With r2SCAN, we obtain for Sc2Ni3MnGe4 in No. 115 a N(E) within ~0.2 eV of EF of 0.457 states/eV per atom, a spin polarisation of the electronic states near the Fermi level of 12.99 % and a max. atomic spin moment ms of 3.472 μ_B.

Calculations on CBrN in No. 129 (external pressure of 1 GPa) with vdW-DF3-opt1 yield a calculated min. direct gap of 5.025 eV.

Calculations on AuCuBr6 in No. 148 (ε_biax = -1% in the (0001) plane) with HSE06 yield a calculated energy band gap of 0.33 eV.

With r2SCAN, we obtain for InVO4 in I41/a a V/N of 11.0 Å3/atom. Experimentally, InVO4 (Cmcm) has a volume of 13.53 Å³/atom (diffraction).

With optB88-vdW, we obtain for Sb2Se2Te in No. 166 (external pressure of 1 GPa) a V/N of 28.8 Å3/atom. As measured, Sb2Se2Te (R3m) at ambient pressure has a volume of 28.79 Å³/atom (diffraction).

With PBEsol, we obtain for ScSi2 in No. 141 a formation energy per atom of -0.46 eV/atom.

With MACE-MPA-0+D3(BJ) (machine-learned potential), we obtain for GaAlSe2 in No. 187 (ε_biax = -2% in the (0001) plane) a strain energy of 7.558 meV per atom and an average in-plane normal stress (+ tensile, − compressive) of -2.623 GPa.

Calculations on Sr5Pt2Sn in No. 140 with PBEsol yield a B0 of 35 GPa.